With HSE06, we obtain for InIr2Ta [Fm-3m] a volume of 16.5 Å3/atom. With r2SCAN+D3(BJ), we obtain for La2Sc2InN5 [R3m] a volume of 14.2 Å3/atom. Calculations on Re3Si4 [I4/mmm] (at a pressure of 4 GPa) with GGA-PBEsol yield a volume of 12.8 Å3/atom. With GGA-PBEsol, we obtain for rock-salt GaP a volume of 16.5 Å3/atom. Experimentally, GaP (F-43m) has a volume of 20.24 Å³/atom (diffraction). With GGA-PBEsol, we obtain for Mg2Pb3S5 [R-3m] a volume of 22.3 Å3/atom. With HSE06, we obtain for PdLaGe [I41md] a volume of 23.1 Å3/atom. Calculations on CdPbCaO2ICl [Cm] with MACE-MPA-0 (machine-learned potential) yield a volume of 24.3 Å3/atom. With PET-OMat-S (machine-learned potential), we obtain for SnZn3Se4 [R3m] a volume of 26.6 Å3/atom. With GAM, we obtain for Ni2AgAl3 [Cmmm] a volume of 13.6 Å3/atom. Calculations on InGeCrF6 [P3] with rVV10 yield a volume of 16.4 Å3/atom. Calculations on AlInScN3 [P3m1] with MS-B86bl yield a volume of 11.0 Å3/atom. Calculations on ordered Mg0.25Hg0.25Zn0.5O [P3m1] with r²SCAN yield a volume of 13.0 Å3/atom. With r²SCAN, we obtain for ZnAuLa2Si2 [P-6m2] a volume of 23.2 Å3/atom. With GGA-PBEsol, we obtain for ordered Mg0.25Cd0.25Hg0.5Te [P3m1] a volume of 34.2 Å3/atom. With GGA-PBEsol, we obtain for KIF6 [R-3] (remark: doubtful: two programs disagree under PBEsol) a volume of 16.4 Å3/atom. With GGA-PBEsol, we obtain for In2Ge2Ga2Te5Se [Amm2] a volume of 26.0 Å3/atom. Calculations on SnPdAg2 [P4/mmm] with GGA-PBEsol yield a volume of 17.2 Å3/atom. Calculations on ordered Cd0.75Hg0.25S0.25Se0.5Te0.25 [Cm] with GGA-PBEsol yield a volume of 28.7 Å3/atom. With PET-OMat-S (machine-learned potential), we obtain for Al3SiCN3 [Pm] a volume of 10.6 Å3/atom. Calculations on ordered Zr0.5Hf0.5C [R3m] with GGA-PBEsol yield a volume of 15.8 Å3/atom. Calculations on HfSnO4 [P21/m] with GGA-PBEsol yield a volume of 11.4 Å3/atom. Calculations on fergusonite NbLuO4 with SevenNet-l3i5 (machine-learned potential) yield a volume of 12.1 Å3/atom. With GGA-PBEsol, we obtain for GaAlTe2Se [Cc] a volume of 29.2 Å3/atom. With TM, we obtain for K2PtCl6-type WRb2Cl6 a volume of 26.1 Å3/atom. Experiment gives it a volume of 27.42 Å³/atom (293 K, diffraction). With TM, we obtain for CV2 [P-3m1] (remark: doubtful: the cell isn't fully relaxed) a volume of 10.7 Å3/atom. When CV2 (Pbcn) is measured, the volume is 10.99 Å³/atom (diffraction). Calculations on IrPdMg2 [Fm-3m] with GGA-PBEsol yield a volume of 15.0 Å3/atom. Calculations on Sn3Si4C3 [R3m] ((0001) plane strained biaxially by +1%) with LDA yield a volume of 17.1 Å3/atom. With GGA-PBEsol, we obtain for spinel In2CdO4 ((110) plane strained biaxially by +2%) a volume of 14.2 Å3/atom. As measured, unstrained In2CdO4 (Fd-3m) has a volume of 13.75 Å³/atom (diffraction). With GGA-PBEsol, we obtain for AlZnMo4C2 [P-6m2] a volume of 13.0 Å3/atom. Calculations on CoTa4Si [I422] (-0.8% axial strain in the [110] direction) with PET-OMat-S (machine-learned potential) yield a volume of 15.9 Å3/atom. Calculations on FeGe2 [Fmmm] with HSE06 yield a volume of 14.8 Å3/atom. Calculations on 6H hexagonal perovskite Ta2SrBa3O9 with GGA-PBEsol yield a volume of 16.2 Å3/atom. When it is measured, the volume is 16.35 Å³/atom (diffraction).